- CdGe2O4Zn (Pm): HSE06 computed electronic band gap 2.49 eV
- TiPdCu (I4mm): r²SCAN computed electronic band gap 0.00 eV
- Ta4Pt (Fmmm): MS-PBEl computed electronic band gap 0.00 eV
- cadmium oxide (P3m1): AM05 computed electronic band gap 0.00 eV; vs observed: CdO (Fm-3m): band gap 0.8 eV
- TiTaSb (I4/mmm): vdW-DF3-opt1 computed electronic band gap 0.00 eV
- Sc3ZnIn3Si2 (P-62m): r2SCAN+D3(BJ)-ATM+SOC computed electronic band gap 0.00 eV
- bismuth selenide (C2/m): HSE06+D3(BJ) computed electronic band gap 0.84 eV; vs observed: Bi2Se3 (tetradymite, R-3m): band gap 0.27 eV (298 K)
- chalcopyrite copper gallium diselenide (I-42d), -0.8% uniaxial strain along [100]: DD-RSH-CAM computed electronic band gap 1.79 eV; vs observed: unstrained CuGaSe2 (chalcopyrite, I-42d): band gap 1.68 eV